Q: What does LDA give for silver tungsten sulfide (Ag2WS4) in I-42m, #121?
A: The volume per atom is 22 Å³/atom.

In the lab, YPd2Sn (Fm-3m) at ambient pressure shows a volume of 18.96 Å³/atom (diffraction).
Q: What does r2SCAN give for YPd2Sn in Fm-3m (at 2.5 GPa)?
A: The volume per atom is 19 Å³/atom.